We ran r2SCAN+SOC on tetragonal TiZrGe (P4/nmm, no. 129) and found that its mean atomic volume is 18.1 Å³ per atom. We ran PET-OMat-S (machine-learned potential) on A-gadolinia ((10-10) in-plane biaxial strain of -1.2%) and found that its mean atomic volume is 14.4 Å³ per atom. In the lab, unstrained Gd2O3 (Ia-3) shows a volume of 15.80 Å³/atom (293 K, diffraction). When TaRh7 (Fm-3m) is calculated with HSE06 (remark: without LO-TO splitting), the highest-frequency Γ mode without LO–TO splitting is 261 cm^-1. We ran r2SCAN on orthorhombic Co2Mo (Cmcm, no. 63) (remark: without LO-TO splitting) and found that its highest-frequency Γ mode without LO–TO splitting is 291 cm^-1. When trigonal KCsSeS (P3m1, no. 156) is calculated with SCAN, the theoretical energy band gap is 1.46 eV. We ran r2SCAN on monoclinic CdCu2GeS2Se2 (C2, no. 5) and found that its wavenumber of the lowest-lying optical phonon at the Brillouin zone centre (negative if imaginary) is 53.74 cm^-1. We ran r2SCAN+SOC on orthorhombic VMgO3 (Cmcm, no. 63) and found that its theoretical energy band gap is 1.78 eV. When tetragonal Rh3V2Mg (P4/mmm, no. 123) is calculated with PET-OMat-S (machine-learned potential), the E_form is -0.42 eV/atom.